With r2SCAN, we obtain for orthorhombic PtAgGa2 (#26) a bulk modulus B0 of 108 GPa.

With r2SCAN, we obtain for the (001) face of cubic Au12Ge (#204) (3.8 Å slab) (remark: doubtful) a work function Φ of 5.38 eV.

Calculations on the (10-10) surface of ZrCoZn (P-62m) (11.7 Å film) with rVV10 (remark: doubtful: it includes the strain energy of another functional's geometry) yield a surface energy per unit area of 2.07 J m-2.

With vdW-DF-C09, we obtain for a boron dopant on a carbon site (B(C)) in Hf2TlC MAX phase (site fraction 1/8) an electronic density of states near the Fermi level (within about 0.4 eV) of 0.310 states/eV per atom.

Calculations on the (110) face of tetragonal Ta5WRu4 (#123) (9.0 Å slab) with r²SCAN+D3(BJ) yield a surface energy per unit area of 2.84 J m-2.

Calculations on the (101) face of tetragonal Pd3Al (#140) (4.4 Å slab) with HSE06 yield an electronic density of states near the Fermi level (within about 0.2 eV) of 0.315 states/eV per atom.

With optPBE-vdW, we obtain for tetragonal Sr4Ca4Si3Ge (#107) a volume of 31.4 A^3/atom.

With r²SCAN+D3(BJ)-ATM, we obtain for tetragonal Rh3Pt (#139) an electronic density of states near the Fermi level (within about 0.2 eV) of 1.414 states/eV per atom and a Fermi velocity averaged over the Fermi surface of 4.428 10⁵ m/s.

Calculations on Y3Cu2In3 (P-62m) with r2SCAN yield a heat of formation of -0.50 eV atom⁻¹.

Calculations on hexagonal La3TiBi5 (#193) with PET-OMat-S (machine-learned potential) yield a volume of 30.2 A^3/atom. Experiment gives it a volume of 29.26 Å³/atom (293 K, diffraction).

Calculations on Mn substituting for Ir in MgIrGe (P4/nmm) (1 in 8) with r2SCAN yield an electronic density of states near the Fermi level (within about 0.4 eV) of 0.350 states/eV per atom, a spin polarization near EF of 3.16 %, a total magnetization of the cell of 2.753 μB and a largest on-site spin moment of 3.316 μB.

Calculations on orthorhombic BaAu2GeS2Se2 (#18) with LDA yield a volume of 24.5 A^3/atom.

Calculations on orthorhombic TiTaNi2AlSi3 (#25) with r2SCAN yield a θD from elastic constants of 496.0 K.

Calculations on the neutral titanium vacancy (V(Ti)) in orthorhombic TiNiSi (#62) (24-atom simulation cell, with respect to the elemental phases) with r²SCAN+rVV10 yield a formation enthalpy of 3.90 eV.

With PET-OMat-S (machine-learned potential), we obtain for an arsenic dopant on a manganese site (As(Mn)) in orthorhombic MnAl6 (site fraction 1/4) a substitutional energy of 2.19 eV.

With r2SCAN, we obtain for the (101) face of C16 Al2Cu (5.6 Å slab) an electronic density of states near the Fermi level (within about 0.2 eV) of 0.378 states/eV per atom.

With LDA, we obtain for a neutral interstitial boron atom (B(i)) in cubic TiIrAl3 (#221) (30-atom supercell) an electronic density of states near the Fermi level (within about 0.4 eV) of 0.923 states/eV per atom, a total magnetization of the cell of 0.003 μB and a largest on-site spin moment of 0.000 μB.

With sX-LDA, we obtain for the (100) face of tetragonal LiNbWO6 (#113) (7.0 Å slab) a calculated min. direct gap of 4.060 eV.

With r²SCAN+D4, we obtain for a neutral selenium-on-silicon antisite defect (Se(Si)) in tetragonal ThSiSe (#139) (30-atom supercell) (remark: doubtful) an electronic density of states near the Fermi level (within about 0.4 eV) of 0.189 states/eV per atom.

With LDA, we obtain for a zirconium dopant on a titanium site (Zr(Ti)) (site 1 of 2) in monoclinic NbTi2SnS8 (#5) (site fraction 1/8) (remark: doubtful: it includes the strain energy of another functional's geometry) a substitutional energy of -0.55 eV.

Calculations on the (001) face of orthorhombic Pt6Cu5Sb (#71) (5.9 Å slab) with r2SCAN yield a work function Φ of 5.14 eV.

With PBEsol, we obtain for the (100) face of orthorhombic VW (#65) (10.7 Å slab) a work function Φ of 3.87 eV.

With HSEsol, we obtain for a (100) film of LaAg4Al2 (about 10 Å thick (on the ordered crystal's own axes)) a calculated band gap Eg of 0.00 eV.

Calculations on a phosphorus dopant on a sulfur site (P(S)) (site 1 of 3) in orthorhombic Ag2BiAlS4 (#31) (x_P = 6.25%) with r²SCAN+D4 yield a total magnetization of the cell of 1 μB and a largest on-site spin moment of 0.219 μB.